DFT results

Compound; Space group; System; Functional; Remark; Result; measured
LuNiSi3; Cmmm; -; RPBE; -; average volume per atom 16.2 Å³/atom; -
monoclinic TlGaSe₂; -; -; AM05; it relaxed far from the starting structure; computed direct gap E_g^dir 1.34 eV; -
IrSe₂; Pnma, No. 62; -; HSE06; -; "a 20.941 Å; unit cell dimension b 3.753 Å; c-axis length 5.947 Å"; a = 20.94, b = 3.74, c = 5.93 Å (diffraction, on the paper's own axes)
TlCl; Pm3̄m, No. 221; -; vdW-DF3-opt2; without LO-TO splitting; highest phonon wavenumber at q = 0 (without LO–TO splitting) 59 cm-1; zone-centre TO phonon 63 cm⁻¹ (infrared reflectivity oscillator fit)
CsCl-type CsBr; Pm-3m; -; BEEF-vdW; -; ν_TO(Γ) 53.9 cm-1; zone-centre TO phonon 74 cm⁻¹ (CsCl structure, 300 K, inelastic neutron scattering)
K₂Mg(CO₃)₂; R3̄m, No. 166; -; PBE0; -; computed E_gap 7.02 eV; -
NdGaO3; Pnma; -; LAK; -; "a 5.576 Å; unit cell dimension b 7.802 Å; c-axis length 5.481 Å"; a = 3.841 Å (perovskite, pseudocubic lattice parameter, on the paper's own axes)
NaBa2Cu3S5; C2/m; on the r2SCAN structure; B3LYP; -; computed direct gap E_g^dir 2.41 eV; -
ceria (CeO₂); Fm3̄m, No. 225; -; vdW-DF3-opt2; -; "elastic stiffness c33 342 GPa; elastic stiffness c44 57.4 GPa; elastic stiffness c66 57.4 GPa"; C44 60 GPa (Brillouin scattering)
Sr3Ga3TaSi2O14; P321; -; HSEsol; -; computed E_gap 5.87 eV; -
Ba₂V₄Te₃O₁₈; C2/c, No. 15; -; SCAN; -; "a 19.840 Å; unit cell dimension b 5.625 Å; c-axis length 14.777 Å; lattice angle β 99.13 deg"; -
dolomite (CaMg(CO₃)₂); -; -; PBE; -; "elastic stiffness c33 105 GPa; elastic stiffness c44 36.6 GPa; elastic stiffness c66 62.0 GPa"; C33 112.8 GPa (ultrasonic), C44 40.5 GPa (Brillouin scattering)